First-principles data

| compound | space group | case | theory | volume per atom [Å³ per atom] | measured |
|---|---|---|---|---|---|
| delafossite CuGaO2 | R-3m | +0.5% biaxial strain in the (10-10) plane | GGA-PBEsol | 11.0 | unstrained CuGaO2 (R-3m): volume 11.32 Å³/atom (diffraction) |
| CaMgRb₂I₆ | Pm | - | r2SCAN+rVV10 | 41.0 | - |
| LaNiSi | I4₁md | - | MACE-MPA-0 (machine-learned potential) | 20.5 | - |
| ordered LiMg₀.₅Zn₀.₅As | P-4m2 | - | r²SCAN | 18.3 | - |
| ordered Ge₀.₅Si₀.₅O₂ | P222₁ | - | HSE | 15.8 | - |
| YLuZnIn | I4/mmm | - | GGA-PBEsol | 22.8 | - |
| Sc₄SiO₈ | C2/m | - | r²SCAN | 11.3 | - |
| TiCuAl₂ | P4/mmm | - | OFR2 | 14.3 | - |
| NbIrCo | P6₃/mmc | - | PET-OMAD-S (machine-learned potential) | 13.6 | - |
| CaCu₂In | Fm-3m | - | PET-OMAD-S (machine-learned potential) | 17.8 | - |
| CoCN2 | P63/mmc | - | r2SCAN+rVV10 | 8.7 | - |
| Sc₂IrSn | P4/mmm | - | GGA-PBEsol | 19.2 | - |
| ordered ZnS₀.₆₂₅Te₀.₃₇₅ | P3m1 | - | GGA-PBEsol | 22.3 | - |
| SnPb₂O₆ | C2/m | - | r²SCAN | 14.0 | - |
| RaSnF₆ | R-3 | pressure: 3 GPa | PET-MAD-S 1.6 (machine-learned potential) | 14.5 | - |
| TaMo₃ | Fm-3m | - | MS0 | 16.0 | - |
| LaMo₂Si₂C | P4/mmm | - | vdW-DF-cx | 16.1 | - |
| AlSiP | P3m1 | -3% biaxial strain parallel to (0001) | PET-MAD-S 1.6+D3(BJ) (machine-learned potential) | 19.3 | - |
| ordered Hf₀.₅Ti₀.₅S₃ | Pm | - | HSE06+D3 | 19.5 | - |
| TiRhNi2 | I4/mmm | - | GGA-PBEsol | 12.2 | - |
| pyrite-type SiN₂ | - | ε_[110] = +1.5%, uniaxial | MACE-MPA-0+D3(BJ) (machine-learned potential) | 7.3 | - |
| Mg₆SeTe₅ | R3 | +2% biaxial strain parallel to (10-10) | GGA-PBEsol | 32.7 | - |
| Ta₃Rh₅ | Amm2 | - | r2SCAN+SOC | 15.1 | - |
| AsSb₃Se₃Te₃ | Pm | - | DFT-LDA | 27.6 | - |